DFT results

Within PBE, Zn3STe2 in F222 is found to have a volume of 26.2 Å³ per atom.
Within rev-vdW-DF2, Al5BN6 in P-62m is found to have a volume of 11.8 Å³ per atom.
CoNi2Sn2S2 in C2/m was studied in PBE, where its volume equals 16.9 Å³ per atom.
Within r2SCAN, Na2ClBr in R-3m is found to have a volume of 24.1 Å³ per atom.
Within PBEsol, β1-NiZn is found to have a volume of 11.5 Å³ per atom. Measurements on it find a volume of 12.19 Å³/atom (diffraction).
cubic Cs3Sb in Fm-3m was studied in LAK, where its volume equals 50.5 Å³ per atom.
Within SevenNet-l3i5 (machine-learned potential), Gd4LuSc3O12 in P-1 is found to have a volume of 13.1 Å³ per atom.
Within PBEsol, Sc2AlN3 in Cmc21 is found to have a volume of 12.1 Å³ per atom.